First-principles data

Calculations on C15 HfNi2 (Fd-3m) with r²SCAN yield a volume of 13.4 Å³ per atom. Experiment gives HfNi2 (Fd-3m) a volume of 13.72 Å³/atom (diffraction).

With r²SCAN, we obtain for ErIrGe (erbium iridium germanide) (Pnma) a volume of 18.4 Å³ per atom.

Calculations on Bi2MgMnO6 (bismuth magnesium manganese oxide) (P21/c) with r²SCAN+U yield a volume of 11.8 Å³ per atom.

Calculations on Ga2SbP (P-4m2) (gap: HSE06, wavelength: 589, thickness: 500) with r²SCAN yield a calculated Kane energy of the transition across the least direct gap of 3.31 eV.

With r²SCAN, we obtain for intermetallic ZrRh2Cu (Fm-3m) a bulk modulus of 191 GPa.

With r²SCAN+rVV10, we obtain for MgZr5N6 (P-3m1) a shear modulus of 150 GPa and a Young's modulus of 372 GPa.

Calculations on RbAg2Sc3Te6 (rubidium silver scandium telluride) (C2/m) with r²SCAN yield a net magnetic moment of 0.00 μB per atom.

Calculations on Ag2InGaTe2Se2 (C2) with r²SCAN+rVV10 yield a volume of 28.8 Å³ per atom.

Calculations on the In3Te2Se2(001) surface (C2/m) with r²SCAN+rVV10 yield a surface energy of 0.31 J/m².

Calculations on CdZnS2 (P-4m2) with Boltzmann equation in r²SCAN yield a share of the lattice thermal conductivity that is tunnelling between modes at 300 K by the Boltzmann equation in r2SCAN of 0.44 %, a ratio of the best direction's lattice thermal conductivity to the worst's at 300 K by the Boltzmann equation in r2SCAN of 1.09, a lattice thermal conductivity in its worst direction at 300 K by the Boltzmann equation in r2SCAN of 13.16 W/(m K), a mean width of the phonons, as a share of their frequency, at 300 K by the Boltzmann equation in r2SCAN of 1.11 %, a mean lattice thermal conductivity at 300 K by the Boltzmann equation in r2SCAN of 13.94 W/(m K) and a mean lattice thermal conductivity in r2SCAN at 300 K in grains of 20 nm of 2.97 W/(m K).

Calculations on the Sr2Bi2O2S3(31-1) surface (C2/m) with r²SCAN+rVV10 yield a surface energy of 0.57 J/m².

Calculations on ZrPd8In7 (Pm-3m) with Meep, on r²SCAN yield a wire-grid extinction ratio at 248 nm of 25.9 dB and a wire-grid transmittance at 248 nm of 44 %.

With Eliashberg theory (on r²SCAN's linear response, with PBEsol's spin-orbit correction), we obtain for Ta4SiC2 (Cmcm) a Sommerfeld coefficient γ in r2SCAN, with any correction for spin-orbit coupling of 7.00 mJ/(mol K²), a superconducting temperature by anisotropic Eliashberg theory in r2SCAN, with any correction for spin-orbit coupling of 0.7 K, an electron-phonon coupling λ of 0.45, a superconducting temperature by isotropic Eliashberg theory of 0.7 K, a London penetration depth without defects in r2SCAN, with any correction for spin-orbit coupling of 87 nm and a coherence length without defects of 518 nm.

Calculations on Ag3HgI3 (silver mercury iodide) (C2/m) with r²SCAN+rVV10 yield a formation energy of -0.16 eV per atom.

With r²SCAN+rVV10, we obtain for the (10-14) surface of Ca2AsCl (R-3m) a surface energy of 0.55 J/m².

Calculations on SrZn2O3 (Immm) with a thermal average over PBEsol's bands (fitted to HSE06's) yield an electrons' conductivity mass on HSE06's bands of 0.318 mₑ.

With r²SCAN, we obtain for Sr3Cu4 (Cmcm) a formation energy of 0.00 eV per atom.

With r²SCAN+rVV10, we obtain for Y2Se3 (Fddd) a formation energy of -2.19 eV per atom.

With HSE, we obtain for AlGeO3 (P-31m) a lattice thermal conductivity in its best direction at 300 K by the Boltzmann equation in HSE06 of 50.54 W/(m K).

With r²SCAN, we obtain for Sr4GaSi3 (strontium gallium silicide) (Pmm2) a formation energy of -0.55 eV per atom.

With r²SCAN+rVV10, we obtain for ZnPtO3 (zinc platinum oxide) (R3c) a density of 9.77 g/cm³ and a cohesive energy of 4.31 eV/atom.

With r²SCAN+rVV10, we obtain for AuTe2I (Pmma) a density of 7.76 g/cm³, an energy above competing phases of -21 meV/atom, a cohesive energy of 2.69 eV/atom and a states at Fermi level of 0.08 per eV per atom.

Calculations on PbSiO3 (P2/c) with r²SCAN0 yield a volume of 14.8 Å³ per atom. As measured, it has a volume of 14.93 Å³/atom (diffraction).

With r²SCAN, we obtain for Hf2ZrC2 (C2/m) a density of 10.32 g/cm³, an energy above competing phases of 0 meV/atom and a states at Fermi level of 0.35 per eV per atom.

Calculations on Nb2VC2 (niobium vanadium carbide) (R-3m) (spin-orbit: if heavy) with r²SCAN yield a phonon-limited resistivity at 300 K along the best direction in r2SCAN, with any correction for spin-orbit coupling of 15.79 μΩ cm, a ratio of the highest to the lowest resistivity by direction in r2SCAN, with any correction for spin-orbit coupling of 1.24, a phonon-limited resistivity at 77 K by Ziman's formula in r2SCAN, with any correction for spin-orbit coupling of 1.51 μΩ cm, a rise of the phonon-limited resistivity with temperature at 300 K in r2SCAN, with any correction for spin-orbit coupling of 0.446 % per K, a Drude lifetime of the electrons at 300 K in r2SCAN, with any correction for spin-orbit coupling of 11.5 fs and a plasma energy in r2SCAN, with any correction for spin-orbit coupling of 4.86 eV.

With linear response in r²SCAN, we obtain for TiGaGe (titanium gallium germanide) (Cmcm) an electron-phonon coupling λ in r2SCAN, with any correction for spin-orbit coupling of 0.41.

Calculations on Y4GaN3 (P63/mmc) with r²SCAN yield a volume of 17.2 Å³ per atom.

Calculations on CoFeO(PO4) (Pnma) with r²SCAN+U yield a shear modulus of 55 GPa and a Young's modulus of 147 GPa.

With r²SCAN+U, we obtain for a (31-1)-oriented surface of MgNi2W3O12 (magnesium nickel tungsten oxide) (P2/c) a surface energy of 0.88 J/m².

Calculations on VO(PO4) (P4/n) with r²SCAN yield a static dielectric constant of 11.6.

Calculations on Cd3Zn2TeSe4 (Imm2) with r²SCAN+rVV10 yield a bulk modulus of 55 GPa.

With r²SCAN+rVV10, we obtain for chalcopyrite CuAlTe2 a bulk modulus of 59 GPa.